Crystal; Symmetry; Case; Functional; Remark; Result; measured
zinc metagermanate ilmenite; -; -0.5% biaxial strain parallel to (10-10); rigid-ion Morse (force field); -; "elastic strain energy 0.553 meV atom⁻¹; ⟨σ_∥⟩ (tension positive) -1.826 GPa"; -
In2GaAsSb2; P3m1; at 4.5 GPa; GGA-PBE; -; calculated E_gap 0.00 eV; -
TiO2-II; Pbcn; -; GGA-PBEsol; -; ΔE_f -3.15 eV per atom; TiO2 (phase not stated): formation enthalpy = -218 kcal/mol, or -3.151 eV/atom (298 K)
ordered GaSe0.25S0.75; P3m1; +1.5% biaxial strain parallel to (0001); PBE+D3(BJ); -; volume 22.7 Å^3/atom; -
Ti2NbVSi4; Pmm2; -; GGA-PBE; -; volume 14.6 Å^3/atom; -
WTeS6; P4/mmm; -; PET-MAD-S 1.6 (machine-learned potential); -; K_0 53 GPa; -
BaSrZr2O6; Amm2; -; r²SCAN; doubtful; harmonic mean of the directional hole effective masses 1.343 m0; -
GaAl5N6; P31m; -; mBJ; -; harmonic mean of the directional hole effective masses 0.788 m0; -
MgZnO2; P3m1; -; PBE+D3(BJ); -; ΔE_f -2.10 eV per atom; -
KInSn; F-43m; -; PET-OMAD-S (machine-learned potential); -; "Voigt–Reuss–Hill shear modulus 14.08 GPa; E_Hill 35.95 GPa; second-order elastic constant C11 52.58 GPa; second-order elastic constant C12 13.91 GPa; second-order elastic constant C44 11.36 GPa; Poisson's ratio from the Hill-averaged bulk and shear moduli 0.276"; -
Li2HOI; Pnma; -; SevenNet-l3i5 (machine-learned potential); -; ΔE_f -1.48 eV per atom; -
MoW2N3; I4/mmm; -; r²SCAN; -; average DOS within approximately ±0.2 eV of the Fermi level 0.291 states/eV per atom; -
AlB3N4; P-4m2; -1.5% biaxial strain in the (110) plane; SCAN; -; electron effective mass m* 0.45 m0; -
Sc3C2I; P-3m1; -; r²SCAN; -; ΔE_f -0.92 eV per atom; -
RbTl2CrF6; Fm-3m; -; r²SCAN; -; magnetic moment per atom 0.30 μB per atom; -
RbLuAsI; R3m; at 1 GPa; GGA-PBEsol; -; calculated E_gap 1.85 eV; -
Ag5FBr4; I4/mmm; at 6 GPa; PBE+D3(BJ); -; calculated E_gap 0.00 eV; -
Ge6Si5C; P3m1; -; GGA-PBE; -; average DOS within approximately ±0.4 eV of the Fermi level 0.076 states/eV per atom; -
Ta4Nb3C7; R-3m; -; GGA-PBEsol; -; volume 11.0 Å^3/atom; -
CrPSe4; -; nanosheet; MS2; -; magnetic moment per atom 0.50 μB per atom; -
GeSi2N4; Pm; +0.75% biaxial strain parallel to (100); r²SCAN; -; calculated minimum direct band gap 4.028 eV; -
KLiS; P63/mmc; -; GGA-PBE; -; "second-order elastic constant C33 38.99 GPa; second-order elastic constant C44 17.47 GPa; Poisson's ratio from the Hill-averaged bulk and shear moduli 0.209; aggregate compressional wave velocity V_P 5.350 km/s; aggregate shear-wave velocity V_S 3.245 km/s; θ_D from elastic constants 374.1 K"; -
VFe5Co4; P4/mmm; -; GGA-PBE; doubtful: it includes the strain energy of another functional's geometry; ΔE_f 0.07 eV per atom; -
rocksalt scandium nitride; -; -; GGA-PBE; -; K_0 200 GPa; bulk modulus = 221 GPa (powder, synchrotron XRD in a diamond anvil cell to 53.9 GPa)